First-principles data

According to r²SCAN, Pt3Ti2Sc (space group P2/m) has a formation energy from the elements of -1.1 eV/atom. According to r²SCAN, GaAgCu (space group C2/m) has an elastic tensor component C11 of 184 GPa, an elastic tensor component C12 of 81.7 GPa, an elastic tensor component C13 of 95.2 GPa, an elastic tensor component C22 of 112 GPa, an elastic tensor component C23 of 97.3 GPa and an elastic tensor component C33 of 147 GPa. According to r²SCAN, PuBaF6 (space group Fm-3m) has a DOS effective mass m_d* of the conduction band of 27 m_e, a N_C (300 K) of 3.5e+21 cm⁻³, an energy difference from the first conduction band to the next with the same spin of 0.00 eV, a ΔE from CBM to opposite-spin CBM of 1.67 eV, a m_dh* of 32 m_e and an effective density of states at the valence band edge at room temperature of 4.5e+21 cm⁻³. At the r2SCAN+U level, FeMg4O5 (space group P-1) shows an E(VB) − E(VB−1) in the spin channel of the valence-band maximum of 0.78 eV. According to r²SCAN, Pd3RhY4 (space group Pmm2) has a formation energy from the elements of -0.9 eV/atom. At the r²SCAN level, YScCuIn (space group F-43m) shows a ratio of absorption cross-section to particle volume for a small sphere suspended in water at wavelengths of 400 to 700 nm of 17 μm²/μm³ and a ratio of absorption cross-section to particle volume for a small sphere suspended in water at wavelengths of 700 to 1350 nm of 6.6 μm²/μm³. At the r²SCAN level, 12H-Ru2Cr2Ba6Na2O17 shows a per-atom electron population of the occupied Ba(5p) states of 5.9, a centre of gravity of the occupied Ba 5p states with respect to the top of the valence band of -12.54 eV, a per-atom electron population of the occupied Cr(3d) states of 3.9, a centre of gravity of the occupied Cr 3d states with respect to the top of the valence band of -5.22 eV, a per-atom electron population of the occupied Ru(4d) states of 5.5 and a centre of gravity of the occupied Ru 4d states with respect to the top of the valence band of -5.07 eV. At the r²SCAN level, SnZn2Ag8 (space group C2/m) shows an imaginary dielectric function ε_2 (interband only) at 0.5 eV of 68, an imaginary dielectric function ε_2 (interband only) at 0.75 eV of 43, an imaginary dielectric function ε_2 (interband only) at 1 eV of 30, an imaginary dielectric function ε_2 (interband only) at 1.25 eV of 32, an imaginary dielectric function ε_2 (interband only) at 1.5 eV of 26 and an imaginary dielectric function ε_2 (interband only) at 2 eV of 18. According to r2SCAN+rVV10, C12H12HoNaO12 (space group C2221) has an EFG V_zz (Na) of -0.65 ×10²¹ V/m², a η_Q(Na) of 0.25, a magnitude of the Na quadrupole coupling constant of 1.63 MHz and a frequency of the uppermost Na NQR line of 0.822 MHz. At the r²SCAN level, ZnAgPd14 (space group Amm2) shows a volume of 15 Å3/atom. According to r2SCAN+U shifted to the HSE06 gap, LiMnH2P2O8 (space group P21212) has a refractive index at 589 nm for light polarized along a of 1.80, a refractive index at 589 nm for light polarized along b of 1.69 and a n_c(589 nm) of 1.85. When UGe2 (Cmmm) is measured, the ordered moment is 1.5 μB (orthorhombic, single crystal, for U). At the r²SCAN level, UGe2 (space group Cmmm) shows a maximum local spin magnetic moment μ_spin within a sphere of 2.19 μB. According to r²SCAN, PtCoGe2 (space group Pmc21) has a ratio of absorption cross-section to particle volume for a small sphere suspended in water at wavelengths of 400 to 700 nm of 11 μm²/μm³ and a ratio of absorption cross-section to particle volume for a small sphere suspended in water at wavelengths of 700 to 1350 nm of 3.0 μm²/μm³. At the r²SCAN level, Ti6RuSn2 (space group P-62m) shows an orbital-resolved DOS at E_F for Ti 3d (eV⁻¹ per Ti atom) of 1.24, an orbital-resolved DOS at E_F for Ru 4d (eV⁻¹ per Ru atom) of 0.39, an orbital-resolved DOS at E_F for Sn 5s (eV⁻¹ per Sn atom) of 0.009 and an orbital-resolved DOS at E_F for Sn 5p (eV⁻¹ per Sn atom) of 0.14. At the r²SCAN level, Hf2Cr2C3 (space group C2/m) shows a G-modulus of 145 GPa, an elastic modulus of 346 GPa, a Poisson's coefficient ν of 0.20, a ρ of 10 g/cc, a bulk modulus under hydrostatic loading of 188 GPa and a Ranganathan–Ostoja-Starzewski anisotropy index of 0.32. At the r2SCAN+rVV10 level, Ge3Te4 (space group R-3m) shows an average Bader volume per Ge atom of 18.9 Å3 and an average Bader volume per Te atom of 33.5 Å3. According to r²SCAN, IrNb2B2 (space group Immm) has an average interband ε₂ between 800 and 2500 nm of 45. At the r²SCAN level, Ni7Sc3P4 (space group C2/m) shows a G-modulus of 97.2 GPa, an elastic modulus of 246 GPa, a Poisson's coefficient ν of 0.27, a ρ of 6.29 g/cc, a bulk modulus under hydrostatic loading of 175 GPa and a Ranganathan–Ostoja-Starzewski anisotropy index of 0.08. At the r²SCAN level, Ga2InMg5 (space group Imm2) shows a density of states at the Fermi energy of 0.37 per eV per atom. According to r2SCAN+U, NiZnGeO4 (space group P4122) has a calculated energy band gap of 2.5 eV. According to r²SCAN, Pd6TiMg5 (space group Cmmm) has a width of the photon-energy range with hyperbolic dispersion of 0.00 eV and an average interband ε₂ between 800 and 2500 nm of 39. According to r²SCAN, ZnAuZr2 (space group Amm2) has a width of the photon-energy range with hyperbolic dispersion of 0.00 eV and an average interband ε₂ between 800 and 2500 nm of 38. According to r²SCAN, Ba2Pd6AuGe (space group C2/m) has a N(E_F) with SOC of 0.33 per eV per atom. At the r²SCAN level, Rh3Co2V3 (space group Immm) shows a bulk modulus B_0 of 197 GPa. At the r2SCAN + spin-orbit coupling level, Ca6N3HCl2 (space group P-3m1) shows a spin-splitting energy ΔE (VB) of 0.00 meV, a linear-in-k valence-band spin-splitting parameter of 0.00 eV Å, a SOC-induced conduction-band spin splitting of 0.00 meV and a conduction-band spin-splitting coefficient α of 0.00 eV Å. According to r2SCAN+rVV10, InLaTe2 (space group R3m) has an EFG V_zz (La) of 1.00 ×10²¹ V/m², a η_Q(La) of 0.00, a magnitude of the La quadrupole coupling constant of 4.97 MHz, a frequency of the uppermost La NQR line of 1.06 MHz, an EFG V_zz (In) of -2.72 ×10²¹ V/m² and a η_Q(In) of 0.00. At the r2SCAN+U level, CoPO4 (space group P21) shows a calculated minimum direct band gap of 1.61 eV. At the r2SCAN+rVV10 level, Ag2HgTeBr2 (space group Cmc21) shows a per-atom electron population of the occupied Ag(4d) states of 9.9, a centre of gravity of the occupied Ag 4d states with respect to the top of the valence band of -2.84 eV, a per-atom electron population of the occupied Hg(5d) states of 9.9, a centre of gravity of the occupied Hg 5d states with respect to the top of the valence band of -6.80 eV, a per-atom electron population of the occupied Te(5s) states of 1.9 and a centre of gravity of the occupied Te 5s states with respect to the top of the valence band of -11.19 eV. According to r²SCAN, La2Pt6Sb (space group C2/m) has a magnitude of the Sb quadrupole coupling constant of 45.6 MHz and a frequency of the uppermost Sb NQR line of 12.9 MHz. At the r2SCAN+rVV10 level, Ga3AsSe3 (space group Cm) shows an elastic tensor component C46 of 5.5 GPa. At the r²SCAN level, Ag2Pt7Ba3 (space group R-3m) shows an orbital-resolved DOS at E_F for Ba 5d (eV⁻¹ per Ba atom) of 0.16, an orbital-resolved DOS at E_F for Pt 5d (eV⁻¹ per Pt atom) of 0.44 and an orbital-resolved DOS at E_F for Ag 4d (eV⁻¹ per Ag atom) of 0.052. At the r2SCAN shifted to the HSE06 gap level, NaGeTaO5 (space group C2/c) shows a n(589 nm) for E ⊥ bc of 1.86, a refractive index at 589 nm for light polarized along b of 1.87 and a n_c(589 nm) of 1.97.